We ran PBE on LuNaO2 [I4_1/amd, no. 141] (under biaxial strain of +0.75% in the (001) plane) and found that its volume is 13.0 Å³/atom.

We ran PBE+D3 on MgSnO2 [P4mm] and found that its volume is 17.3 Å³/atom.

When Li2As3 [C2/m, no. 12] is calculated with SevenNet-l3i5 (machine-learned potential), the volume is 22.7 Å³/atom.

We ran PET-MAD-S 1.6 (machine-learned potential) on B2 TlMg [Pm-3m, no. 221] (under biaxial strain of +0.75% in the (001) plane) and found that its volume is 24.0 Å³/atom. In experiments on unstrained TlMg (Pm-3m), the volume is 23.88 Å³/atom (diffraction).

When Co2RuSi6 [P-3m1, no. 164] is calculated with PBEsol, the volume is 13.2 Å³/atom.

We ran PBE on BiMgYSb [P4/nmm, no. 129] and found that its volume is 27.2 Å³/atom.

When Ti2Pd3 [Cmcm] is calculated with EAM (force field), the volume is 16.3 Å³/atom. Experimentally, it has a volume of 15.33 Å³/atom (diffraction).

When Mn4Co3HgO12 [Im-3, no. 204] is calculated with PBE+U, the volume is 10.3 Å³/atom.

When Al4PAs3 [Pc] is calculated with r2SCAN+rVV10, the volume is 22.1 Å³/atom.

We ran PET-OMAD-S (machine-learned potential) on ZnFe2LiAs2 [Pmma, no. 51] (under biaxial strain of +1% in the (001) plane) and found that its volume is 14.0 Å³/atom.

When ordered Ga0.75Al0.25As0.5Sb0.5 [Cm, no. 8] is calculated with PBEsol, the volume is 25.6 Å³/atom.

When half-Heusler NiTiGe [F-43m, no. 216] is calculated with MACE-MPA-0 (machine-learned potential), the volume is 15.2 Å³/atom.